DFT results

rhombohedral AlGa2In2P5 (11-20) surface (No. 160), 7.9-Å-thick slab / r²SCAN / computed band gap: 1.6 eV
rhombohedral AsI6Sb (No. 146), nanosheet, thickness 1 layer / r2SCAN+D3(BJ) / average nearest-neighbor distance: 2.897 angstrom / distance between the outermost atomic planes: 3.436 angstrom / cell parameter a: 7.320 angstrom
SnHgSeTe (R3m), sheet, 4 layers / LDA (remark: doubtful) / work function: 4.6 eV
AgCuNiSn (F-43m), (110) surface, 6.7 Å film / r²SCAN / work function: 4.6 eV
YScInN3 (I4mm), (110) surface, 7.1 Å film / PBE / surface formation energy: 0.8 J/m^2
Lu2InAl2As (Amm2) / PBE / ΔE_f: -0.5 eV atom⁻¹
rhombohedral LiO3Sb (No. 148) / r²SCAN / mass density: 5.217 g cm⁻³ / average nearest-neighbor distance: 1.993 angstrom / cell parameter a: 5.206 angstrom / c lattice constant: 14.38 angstrom / average bond length from Sb to its 6 closest atoms: 1.997 angstrom [measured: c = 14.57 Å (powder)]
trigonal Cd2IP (11-20) surface (No. 156), 10.9-Å-thick slab / PBE (remark: doubtful: it includes the strain energy of another functional's geometry) / surface formation energy: 0.3 J/m^2
rhombohedral ordered Ge0.2Si0.8 (No. 160), neutral Si_i, cell size N_atoms = 30 / GFN1-xTB (tight binding) / computed HOMO-LUMO gap: 0.000 eV
rhombohedral GeSe6Sn2 (No. 148), nanosheet, 2-layer slab / MS2 / E_vac − E_CBM: 5.4 eV
fcc Ni (311) surface, 5.2-Å-thick slab / LDA / surface formation energy: 3.0 J/m^2 [measured: Ni (Fm-3m): mean surface energy 1.82 J/m²]
orthorhombic ordered W0.75Mo0.25O2 (No. 44) / LDA / average electron effective mass: 0.63 m_0
hexagonal B2Co3Gd (No. 191) / LDA / cell parameter a: 4.931 angstrom / c lattice constant: 2.934 angstrom [measured: a = 5.066 Å (298 K)]
rhombohedral InPb (11-20) surface (No. 166), 3.5-Å-thick slab / RPBE / computed band gap: 0.0 eV [measured: bulk InPb (phase not stated): band gap 0 eV (a metal, no gap)]
orthorhombic CaF4Mg (010) surface (No. 65), 7.1-Å-thick slab / LAK (remark: doubtful: it includes the strain energy of another functional's geometry) / surface formation energy: 0.7 J/m^2
pyrite-type As2Si, neutral Si_i, cell size N_atoms = 24 / PBE / largest displacement of a host atom: 1.064 angstrom
triclinic Bi2MnSe2Te2 (No. 1), S_Se (next to 3 Bi), 1 in every 8 substituted / r2SCAN+rVV10 / computed widest band gap in the vicinity of the Fermi level: 0.879 eV / computed HOMO-LUMO gap: 0.879 eV
rhombohedral ordered Hf0.5Zr0.5C (No. 166), F_C, 1 in every 14 substituted / PBEsol / mean density of states in a window of roughly ±0.4 eV centred on E_F: 0.198 states/eV per atom
In2TeS, sheet / LDA / E_vac − E_CBM: 3.7 eV
β-V2O5 (P21/m), sheet, 2 layers / HSEsol / E_vac − E_CBM: 7.0 eV [measured: V2O5 (Pmmn): electron affinity 6.46 eV]
tetragonal Ba2BrClF2 (No. 99), neutral V_F, cell size N_atoms = 24 / PBEsol / average outward displacement of the defect's nearest neighbors: 0.035 angstrom / largest displacement of a host atom: 0.041 angstrom
wurtzite InN (10-10) surface (No. 186), 12.4-Å-thick slab / MACE-MPA-0 (machine-learned potential) / surface formation energy: 1.3 J/m^2
triclinic Sb2SeTe2 (No. 1), neutral O_i, pure-element reservoirs, 30-atom supercell / SCAN (remark: doubtful: it includes the strain energy of another functional's geometry) / ΔE_f: -0.8 eV
bulk Janus 3R-MoSSe, nanosheet, 4-layer slab / LDA (remark: doubtful) / work function: 3.7 eV
hexagonal MoSe4Ta (No. 187), neutral V_Mo, pure-element reservoirs, 24-atom supercell / r²SCAN (remark: doubtful: it includes the strain energy of another functional's geometry) / ΔE_f: 5.3 eV
trigonal Cd2HgS2Te (11-20) surface (No. 156), 8.6-Å-thick slab / r²SCAN / average nearest-neighbor distance: 2.554 angstrom / distance between the top and bottom atomic planes of the slab: 7.711 angstrom / smallest interatomic separation: 2.481 angstrom
L12 Ni3Pt (111) surface (No. 221), 6.2-Å-thick slab / PBEsol / total magnetic moment per atom: 0.6 μB per atom
MnP-type IrSi (Pnma) / PBE+rVV10L / V/N: 14 Å^3/atom [measured: volume 13.99 Å³/atom (diffraction)]
MoCr2Ge6 (C222), (001) surface, 13.4 Å film / PBE (remark: doubtful) / surface formation energy: 1.1 J/m^2
orthorhombic AlBN2 (No. 31) / PBEsol / cell parameter a: 2.822 angstrom / unit cell dimension b: 5.044 angstrom / c lattice constant: 4.502 angstrom / mass density: 3.411 g cm⁻³ / average nearest-neighbor distance: 1.636 angstrom / smallest interatomic separation: 1.545 angstrom
MnFeNi6 (Fm-3m) / PBEsol / mean density of states in a window of roughly ±0.4 eV centred on E_F: 0.859 states/eV per atom / spin polarization near E_F: -21.97 % / largest local magnetic moment (spin contribution): 3.066 μB
ScInAl2O6 (R3), neutral Al vacancy (site 1 of 2), 40-atom cell / PBEsol / average outward displacement of the defect's nearest neighbors: 0.219 angstrom / largest displacement of a host atom: 0.259 angstrom